First-principles data

crystal, space group, theory, remark, result, lab value
monoclinic ZnSnAsP, #9, hybrid DFT (HSE06), -, computed least direct gap 1.14 eV; computed band gap with spin-orbit coupling 1.09 eV, -
RbNb(PO4)2, C2/m, hybrid DFT (HSE06), -, computed least direct gap 4.41 eV; density 3.10 g/cm³; energy above competing phases -13 meV/atom, -
tetragonal MgAl₂Po₄, #82, hybrid DFT (HSE06), -, computed least direct gap 1.74 eV, -
orthorhombic MgGaO(BO₃), #62, hybrid DFT (HSE06), -, computed least direct gap 5.31 eV; computed band gap with spin-orbit coupling 5.29 eV, -
orthorhombic MgTa₂N₄, #63, hybrid DFT (HSE06), -, computed least direct gap 1.91 eV; computed band gap with spin-orbit coupling 1.32 eV; density 9.50 g/cm³; energy above competing phases 100 meV/atom, -
orthorhombic Pr₂Ti₃O₈I₂, #60, hybrid DFT (HSE06), 4f levels left out, computed least direct gap 3.15 eV; computed band gap with spin-orbit coupling 2.97 eV, -
anti-K2NiF4-type Ca₄As₂O, -, DFT (r2SCAN), -, computed least direct gap 1.83 eV, -
trigonal zirconium tungstate, #164, hybrid DFT (HSE06), -, computed least direct gap 5.01 eV, ZrW2O8 (P213): optical gap 4.0 eV (at an unstated temperature)
monoclinic AuAsO₄, #15, hybrid DFT (HSE06), -, computed least direct gap 3.79 eV, -
B4 zinc oxide, -, hybrid DFT (HSE06), -, computed least direct gap 2.53 eV, band gap 3.2 eV (wurtzite)
orthorhombic silver thioarsenate, #31, r2SCANh, -, computed least direct gap 1.55 eV; computed band gap with spin-orbit coupling 1.54 eV; density 4.83 g/cm³; energy above competing phases -7 meV/atom, -
trigonal ZnSb₄Te₇, #164, hybrid DFT (HSE06), -, computed least direct gap 0.28 eV; computed band gap with spin-orbit coupling 0.10 eV, -
tetragonal KBa₂Al₂F₁₁, #139, hybrid DFT (HSE06), -, computed least direct gap 9.56 eV, -
dolomite-type SrSn(BO₃)₂, -, hybrid DFT (HSE06), -, computed least direct gap 6.37 eV, -
monoclinic Cu₂CdGeTe₃S, #8, hybrid DFT (HSE06), -, computed least direct gap 0.77 eV, -
orthorhombic rubidium cadmium chloride, #62, hybrid DFT (HSE06), -, computed least direct gap 5.24 eV, -
orthorhombic dicalcium silicide, -, hybrid DFT (HSE06), -, computed least direct gap 0.68 eV, "band gap 0.9 eV (298 K, from conductivity slope or optical absorption edge, not stated which)"
tetragonal Cu₂BeGeS₄, #82, hybrid DFT (HSE06), -, computed least direct gap 2.31 eV; computed band gap with spin-orbit coupling 2.18 eV, -
tetragonal MgCdGe₂As₄, #82, hybrid DFT (HSE06), -, computed least direct gap 1.11 eV, -
cubic Ca₃AsN, -, hybrid DFT (HSE06), -, computed least direct gap 1.50 eV; computed band gap with spin-orbit coupling 1.44 eV, -
monoclinic Cu₂Al₂Se₃S, #5, B3LYP, -, computed least direct gap 2.64 eV; computed band gap with spin-orbit coupling 2.61 eV; density 4.25 g/cm³; energy above competing phases 6 meV/atom, -
trigonal Zn₂Mn₂Nb₂O₉, #165, hybrid DFT (HSE06), -, computed least direct gap 3.33 eV, -
double perovskite NaLa₂RuO₆, -, hybrid DFT (HSE06), -, computed least direct gap 2.82 eV; computed band gap with spin-orbit coupling 2.72 eV, -
orthorhombic KAs, #19, hybrid DFT (HSE06), -, computed least direct gap 1.34 eV; computed band gap with spin-orbit coupling 1.33 eV, -
Tl6Te3S, C2/m, hybrid DFT (HSE06), -, computed least direct gap 0.63 eV; computed band gap with spin-orbit coupling 0.00 eV, -
Ag2P3, C2/m, hybrid DFT (HSE06), -, computed least direct gap 1.56 eV, -
rhombohedral CaMg₆Hf(BO₃)₆, #148, hybrid DFT (HSE06), -, computed least direct gap 5.95 eV, -
Ba3Ti2O7, Fmm2, hybrid DFT (HSE06), -, computed least direct gap 4.17 eV; computed band gap with spin-orbit coupling 3.99 eV; density 6.00 g/cm³; energy above competing phases 17 meV/atom, -
Sm3Bi5O12, P1, hybrid DFT (HSE06), 4f levels left out, computed least direct gap 3.61 eV; computed band gap with spin-orbit coupling 3.39 eV, -
tetradymite (Bi₁₄Te₁₃S₈), -, HSE06+D3, -, computed least direct gap 0.59 eV; computed band gap with spin-orbit coupling 0.36 eV; density 7.76 g/cm³; energy above competing phases 24 meV/atom, -
orthorhombic LiNiSbO₄, #74, r2SCAN+U, -, computed least direct gap 2.15 eV, -
orthorhombic LaBiS₃, #62, hybrid DFT (HSE06), -, computed least direct gap 2.28 eV; computed band gap with spin-orbit coupling 1.70 eV, -